First-principles data

Formula & Symmetry & System & Theory & Remark & Result & lab value \\
\hline
AsMg₃P & P-42m & periodic 2/2 multilayer & MACE-MPA-0+D3(BJ) (machine-learned potential) & - & energy of formation -0.45 eV per atom & - \\
AlGaHgS₄ & I-4 & periodic 1/1 multilayer & DFT (PBEsol) & - & density 4.561 g/cm³; mean distance to the nearest neighbour 2.308 Å; lattice constant a 5.521 Å; lattice constant c 10.16 Å; mean distance from Ga to its 4 nearest neighbours 2.284 Å; mean distance from Al to its 4 nearest neighbours 2.266 Å & - \\
Al₂Si₂Y & P-3m1 & - & DFT (PBE) & - & volume 20.2 Å³ per atom & volume 20.06 Å³/atom (diffraction) \\
ordered In₀.₅Ga₀.₅S & - & freestanding sheet, 180°-twisted bilayer, S-on-S stacking & PBE+rVV10L & doubtful & electron affinity 4.92 eV & - \\
BiScSe₂Te & - & freestanding sheet, bilayer, one layer rotated by 180°, Te directly above Sc & PBE+D3(BJ) & - & lattice constant a 4.049 Å; mean distance to the nearest neighbour 2.826 Å; height between the outermost atoms 16.54 Å; spacing of the two layers' centres 9.776 Å & - \\
AlO₃Sc & Pm-3m & - & SevenNet-l3i5 (machine-learned potential) & - & bulk modulus 219 GPa & AlO3Sc (orthorhombic perovskite, Pnma): bulk modulus 218 GPa (298 K) \\
WSeS & P-6m2 & 2 + 2 superlattice & PBE+D3(BJ) & doubtful & mean electron mass 0.43 electron masses & - \\
CuRh & R-3m & periodic 1/1 multilayer & WC & - & Drude plasma energy (mean over directions) 7.042 eV; Drude plasma energy (in the basal plane) 7.509 eV; Drude plasma energy (along c) 6.001 eV; resistivity times mean free path, ρλ (mean over directions) 4.981 10⁻¹⁶ Ω m²; resistivity times mean free path, ρλ (in the basal plane) 4.806 10⁻¹⁶ Ω m²; resistivity times mean free path, ρλ (along c) 5.374 10⁻¹⁶ Ω m² & - \\
CaSb₂ & Cmcm & - & MACE-MPA-0 (machine-learned potential) & - & energy of formation -0.61 eV per atom & - \\
S₂Sn & - & freestanding sheet, two monolayers in the same orientation, sulfur above tin & DFT-LDA & - & ionization potential 6.89 eV & - \\
PdPtSe₂Te₂ & P3m1 & periodic 1/1 multilayer & SevenNet-l3i5 (machine-learned potential) & doubtful: it relaxed to a cell whose proportions differ from the given one's by over 8% & volume 24.2 Å³ per atom & - \\
CHg₂Mn₆N & P4/mmm & - & MACE-MPA-0 (machine-learned potential) & - & bulk modulus 119 GPa & - \\